- strontium tin oxide in R-3: HLE17 computed band gap 3.66 eV; vs expt.: SrSnO3 (Pnma): band gap 3.9 eV (powder, 295 K, UV-Vis-NIR reflectance)
- RbSe in Immm: r²SCAN volume 42.5 Å³/atom
- Heusler FeCo<sub>2</sub>Ge, -1.2% uniaxial strain along [110]: LAK net moment 1.50 μB/atom; vs expt.: unstrained FeCo2Ge (L2_1, Fm-3m): saturation moment per atom 1.43 μB
- Rb<sub>2</sub>PtSe<sub>2</sub> in Immm, +1.2% biaxial strain in the (100) plane: B3LYP lowest optical phonon at the zone centre (negative if imaginary) 42.88 cm⁻¹
- LaMn2GeSi in I4mm: GGA-PBEsol density of states within about 0.2 eV of the Fermi level 0.632 states/eV per atom, spin polarisation near the Fermi level -9.92 %, largest spin moment on one atom 1.806 μB
- In6N3PAs2 in P31m: HSE computed band gap 0.00 eV
- K2ZnGeCl6 in R3: PET-OMAD-S (machine-learned potential) volume 30.6 Å³/atom
- BeMg<sub>3</sub>O<sub>4</sub> in I-42m: r2SCAN+D3(BJ) computed band gap 4.84 eV